compound; space group; system; functional; theoretical VBM–CBM gap [eV]; measured
wurtzite boron nitride; -; -; GW (G0W0@PBE); 6.75; BN (hexagonal, P63/mmc): band gap 6.5 eV (approximate value)
delafossite PdCoO2(10-10); #166; 6.6 Å film; PBE; 0.00; bulk PdCoO2 (delafossite, R-3m): band gap 0 eV (metallic, no gap)
Li8SnWO8; #2; -; PBEsol0; 4.08; -
YScSi2O7; #5; -; GW (G0W0@PBE); 7.68; -
B3 zinc oxide(110); -; 6.4 Å film; HSE06@PBE; 3.00; bulk ZnO (zinc blende, F-43m): band gap 3.27 eV
CuAu-ordered Ga2SbAs; P-4m2; -; HSE06; 0.48; GaAs0.5Sb0.5 (alloy, F-43m): band gap 0.81 eV
TlGaSeTe; #156; freestanding sheet, 1 layer; HSE06; 1.94; -
Ta2NbN3; #190; -; r²SCAN; 0.00; -
Sc2O3; -; (0001) film, about 7 Å thick, with Se for the outermost O; HSE03; 0.00; -
rock-salt magnesium oxide(110); -; 9.0 Å film; PBE0@PBE; 4.34; bulk MgO (Fm-3m): band gap 7.7 eV (direct, optical)
zinc antimonate (ZnSb2O6); #136; (100) facet, 7.0 Å film; PBEsol; 1.62; bulk ZnSb2O6 (P42/mnm): band gap 3.31 eV (single crystal, 295 K, UV-vis absorption edge)
ZrPtSi(010); #62; 7.8 Å film; AM05; 0.00; -
hcp nickel(0001); #194; 22.1 Å film; PBEsol; 0.00; bulk Ni (Fm-3m): band gap 0 eV (a metal, no gap)
aluminum antimonide (AlSb); #216; -; HSE06@PBE; 1.73; band gap 1.6 eV (zincblende, 0 K)
AlGa3AsP3; #160; -; PBE; 1.35; -
TaNbN2; #38; -; PW91; 0.00; -
CsK3Ag2Bi2; #6; -; HSE06; 1.11; -
InGaAlSb3(11-20); #156; 6.7 Å film; PBEsol; 0.00; -
sodium hydrosulfide (NaHS); -; film, in (100) orientation,, about 11 Å thick (on the ordered crystal's own axes), with K for the outermost Na; LDA; 2.71; -
Y2Cl3; C2/m; (010) surface, 3.8 Å film; PBE; 0.17; Y2Cl3 (C2/m): optical gap 1.14 eV (at room temperature, from optical reflectance, on a pressed powder)
WMoSe4; #12; freestanding sheet, 2 layers; rev-vdW-DF2; 1.20; Mo0.5W0.5Se2 (monolayer, P63/mmc): optical gap 1.65 eV (monolayer, 12 K, photoluminescence)
TaMoS4; Pmmn; sheet, 2 layers; LDA (VWN); 0.00; -
Ga6PN5; #157; -; PBE; 1.17; -
cadmium (Cd); #139; (001) facet, 7.2 Å film; LDA; 0.00; bulk Cd (phase not stated): band gap 0 eV (metallic, no gap)